Computed values

PET-OMAD-S+D3(BJ) (machine-learned potential) predicts that Bi3S3O2 [I4/mmm] (-1.5% uniaxial strain along [100]) (remark: without LO-TO splitting) has a maximum zone-center phonon frequency (no LO-TO splitting) of 527 cm⁻¹.

r²SCAN+D3(BJ) predicts that InAlCl6 [C2] (-0.5% biaxial strain in the (001) plane) has a calculated smallest valence-to-conduction band gap at the same k-point of 4.564 eV.

Experimentally, ZrSe2 (1T, P-3m1) has a band gap of 1.2 eV. r2SCAN meta-GGA predicts that ZrSe2 [P21/m] has a calculated bandgap of 0.91 eV.

r²SCAN0+SOC gives HgBe7S5Se3 [P3m1] a mean atomic volume of 16.5 Å3/atom.

r2SCAN meta-GGA gives LuZrTi2P2 [I4mm] (+0.75% biaxial strain in the (001) plane) (remark: without LO-TO splitting) a maximum zone-center phonon frequency (no LO-TO splitting) of 347 cm⁻¹.

mBEEF gives Ta3Ru [P4/mmm] a N(E) within ~0.4 eV of E_F of 0.520 states/eV per atom.

Experimentally, Mn3Si (Fm-3m) has a volume of 11.67 Å³/atom (diffraction). r²SCAN+rVV10 predicts that Mn3Si [Pm-3m] has a mean atomic volume of 11.9 Å3/atom.

AM05 gives CsK2Au3Bi2 [R-3m] a calculated bandgap of 0.90 eV.